First-principles data

With hybrid DFT (HSE06), we obtain for Cu3Sn in P63/mmc (+3% biaxial strain in the (11-20) plane, other dimensions held) a lowest optical phonon at the zone centre (negative if imaginary) of 80.56 cm⁻¹.
Calculations on Pb₄Cd₂Se₅Te in P3̄m1 with MACE-MPA-0 (machine-learned potential) yield an elastic constant C44 of 21.01 GPa, a Poisson's ratio (Hill average) of 0.328, a longitudinal speed of sound in a polycrystal of 3.011 km/s, a transverse speed of sound in a polycrystal of 1.523 km/s and an elastic Debye temperature of 165.9 K.
With GFN1-xTB (tight binding), we obtain for InAl₄NAs₄ in R3m (keeping the InGa₄NAs₄ lattice) (remark: without LO-TO splitting) a highest zone-center phonon of 546 cm-1.
Calculations on AgHg₂InS₄ in I4̄2m (under uniaxial strain of +1% in the [001] direction) with SOGGA yield an energy relative to the unstrained cell of 0.181 meV/atom and a uniaxial stress, positive in tension of 0.249 GPa.
Calculations on Ti2SiGe in Cmmm with DFT (r2SCAN) yield a formation energy of -0.51 eV/atom.
Calculations on YTiNO₂ in I2₁2₁2₁ with mBEEF yield a calculated band gap of 1.78 eV.
With LAK, we obtain for Ta2WV in P4/mmm a formation energy of -0.02 eV/atom.
Calculations on Ti2N2O in C2/m (on the lattice of Hf2N2O) with hybrid DFT (HSE06) yield a calculated smallest direct gap of 2.691 eV.
Calculations on Cs₂Al₂Sb₂S in C2/m with TM yield a volume of 33.0 Å³/atom.
Calculations on Co2Al2Ge in P-3m1 with DFT-LDA yield a density of states within about 0.2 eV of the Fermi level of 0.601 states/eV per atom.
Calculations on La₂YTi in Pmmm (keeping the La₂YSc lattice) with r²SCAN+SOC (remark: doubtful) yield a mean Fermi velocity of 2.330 10⁵ m/s.
With SevenNet-l3i5 (machine-learned potential), we obtain for NaHF₂ in Pnnm a volume of 11.6 Å³/atom. In experiments on NaHF2 (R-3m), the volume is 11.98 Å³/atom (diffraction).
Calculations on CaMo₂O₄ in I4₁/amd (uniaxially strained by +3.6% along [100], zero transverse strain) with hybrid DFT (HSE06) yield a lowest optical phonon at the zone centre (negative if imaginary) of -88.93 cm⁻¹.
With MACE-MPA-0 (machine-learned potential), we obtain for TiMo₃C₂N₂ in P3̄m1 a volume of 10.4 Å³/atom.
With DFT (PBEsol), we obtain for AlP in P4₂/mnm (ε_biax = +1.5% in the (100) plane) an energy relative to the unstrained cell of 3.394 meV/atom and a mean in-plane stress, positive in tension of 1.781 GPa.
Calculations on Sc₂GaN₃ in I4/mmm (ε_biax = -1% in the (001) plane) with DFT (r2SCAN) yield an energy relative to the unstrained cell of 3.013 meV/atom and a mean in-plane stress, positive in tension of -4.060 GPa.
With optB88-vdW, we obtain for Ti3InN in Pm-3m a volume of 14.7 Å³/atom.
Calculations on InSb (ε_biax = +1% in the (001) plane) with DFT (PBEsol) yield a volume of 35.0 Å³/atom. In the lab, unstrained InSb (F-43m) shows a volume of 33.98 Å³/atom (diffraction).
With DFT (PBEsol), we obtain for HP3-SiS₂ (ε_biax = -1.6% in the (110) plane) (remark: without LO-TO splitting) a highest zone-center phonon of 548 cm-1. Experimentally, unstrained SiS2 (bulk chain structure of edge-sharing tetrahedra, Ibam) has a highest zone-centre phonon of 630 cm⁻¹ (Raman).
With PET-OMAD-S (machine-learned potential), we obtain for Ca₄AsSe₂Cl in I4/mmm an elastic constant C44 of 22.09 GPa, a Poisson's ratio (Hill average) of 0.226, a longitudinal speed of sound in a polycrystal of 4.834 km/s, a transverse speed of sound in a polycrystal of 2.876 km/s and an elastic Debye temperature of 323.4 K.
With hybrid DFT (HSE06), we obtain for Al8NP7 in P-4m2 a calculated smallest direct gap of 1.695 eV.
With EAM (force field), we obtain for Cu₂NiCo in P4/mmm a volume of 11.4 Å³/atom.
With MACE-MPA-0 (machine-learned potential), we obtain for MgSc₂Se in R3̄m an elastic constant C44 of 33.84 GPa, a Poisson's ratio (Hill average) of 0.285, a longitudinal speed of sound in a polycrystal of 4.994 km/s, a transverse speed of sound in a polycrystal of 2.739 km/s and an elastic Debye temperature of 320.2 K.
Calculations on Ba₂GaNbO₆ in Fm3̄m with DFT (r2SCAN) yield a shear modulus (Hill average) of 93.49 GPa, a Young's modulus (Hill average) of 237.0 GPa, an elastic constant C11 of 258.4 GPa, an elastic constant C12 of 125.5 GPa and an elastic constant C44 of 117.5 GPa.
With r²SCAN+D3(BJ), we obtain for BrF₅ in Cmc2₁ a lattice constant a of 6.359 Å, a lattice constant b of 7.143 Å, a lattice constant c of 7.831 Å and a density of 3.266 g/cm³. In experiments on it, the density is 3.09 g/cm³ (212 K).
Calculations on KCdSbI₅Br in P1 with SG4 yield an electron effective mass of 0.86 m_e.
Calculations on Ag₂MgSnCl₆ in R3 with hybrid DFT (HSE06) yield a calculated smallest direct gap of 4.455 eV, a hole mass (harmonic mean over directions) of 2.510 m_e, a shear modulus (Hill average) of 9.02 GPa, a Young's modulus (Hill average) of 24.99 GPa, an elastic constant C11 of 53.71 GPa and an elastic constant C12 of 31.83 GPa.
Calculations on SrNiF₆ in R3̄m (-4.5% biaxial strain in (112̄0), no Poisson relaxation) with mTASK yield a calculated band gap of 2.41 eV.
With DFT (r2SCAN), we obtain for gamma-CsPbI3 in Pnma (+1% biaxial strain in the (001) plane, other dimensions held) a lowest optical phonon at the zone centre (negative if imaginary) of 15.96 cm⁻¹.
Calculations on CuSiP2 in I-42d with DFT (r2SCAN) (remark: without LO-TO splitting) yield a highest zone-center phonon of 466 cm-1.
Calculations on RbCN in Pmmn with PET-OMat-S (machine-learned potential) yield a volume of 27.1 Å³/atom.
With hybrid DFT (HSE06), we obtain for Zr2N in I41/amd (+1.5% biaxial strain in the (001) plane) a calculated band gap of 0.00 eV.